Within HSEsol, SrCa3Cu4 (space group P3m1) (-1% uniaxial strain along [1-100]) is found to have a calculated E_gap of 0.0 eV. Within LAK, WC-type NbN (+4.5% shear strain between [11-20] and [1-100]) is found to have a calculated E_gap of 0.0 eV. Measurements on unstrained NbN (phase not stated) find a band gap of 0 eV (a metal, no gap). Within PBEsol+DMFT, MgRuCo₂C (space group P4/mmm) is found to have a calculated E_gap of 0.0 eV. Within rev-vdW-DF2, C₂ClNO (space group P-1) (at 1 GPa) is found to have a calculated E_gap of 2.9 eV. Within HSE06, Y₂O (space group I4₁/amd) is found to have a calculated E_gap of 0.0 eV. Within HSE06, PbHfO₃ (space group Ima2) (+3% shear strain between [001] and [010]) is found to have a calculated E_gap of 3.2 eV. Measurements on unstrained PbHfO3 (perovskite, Pbam) find a band gap of 3.4 eV (optical measurement). ScNb₄Fe₅ (space group P4/mmm) was studied in PBEsol+DMFT, where its calculated E_gap equals 0.0 eV. MgZnTe2 (space group Pmn21) was studied in HSE06, where its calculated E_gap equals 2.6 eV. In2CuMnS4 (space group Fmm2) was studied in HSE06, where its calculated E_gap equals 0.0 eV. Within HSE06, PbMgS₂ (space group Pmmn) (on the lattice of BaMgS2) is found to have a calculated E_gap of 2.1 eV. C₁₀H₈I₂F₂N₂Pt (space group P-1) (at 0.5 GPa) was studied in DD-RSH-CAM, where its calculated E_gap equals 4.4 eV. LaCrSe₃ (space group R-3) was studied in HSE06, where its calculated E_gap equals 0.7 eV. Within PBEsol+SOC, Y₂STeH₂ (space group P-3m1) (on the lattice of La2STeH2) is found to have a calculated E_gap of 1.4 eV. Within SCAN, C3H6CrN2O6 (space group P21/m) (at 0.5 GPa) is found to have a calculated E_gap of 1.5 eV. Within TASK, Hf₂NbSe₂Te₄ (space group P3m1) (+3% biaxial strain in the (0001) plane) is found to have a calculated E_gap of 0.0 eV. Within r²SCAN, Pd₃Au₂Al (space group Cmmm) (-1% biaxial strain in the (001) plane) is found to have a calculated E_gap of 0.0 eV. MgSnP2O8 (space group C2/m) was studied in DD-PBE0, where its calculated E_gap equals 6.7 eV. LaCuO3 (space group R-3c) (-1% uniaxial strain along [11-20]) was studied in r²SCAN, where its calculated E_gap equals 0.0 eV. Within r²SCAN, TiCu₂Al (space group P6₃/mmc) (-0.75% biaxial strain in the (0001) plane) is found to have a calculated E_gap of 0.0 eV. Within r²SCAN+SOC, Ba₂SrY₃Ag₃In₃ (space group Imm2) is found to have a calculated E_gap of 0.0 eV. Within HSE06+D3(BJ), Br (space group Immm) is found to have a calculated E_gap of 0.0 eV. Cu₂GaAlS₄ (space group I-4) was studied in LC-ωPBE, where its calculated E_gap equals 7.6 eV. Within rev-vdW-DF2, C₂H₆Se₆ (space group P2₁/c) (-0.5% uniaxial strain along [010]) is found to have a calculated E_gap of 0.7 eV. Within DD-r²SCANH, anatase-type ZrO₂ (space group I4₁/amd) is found to have a calculated E_gap of 6.5 eV. Experimentally, ZrO2 (phase not stated) has a band gap of 5.8 eV (indirect).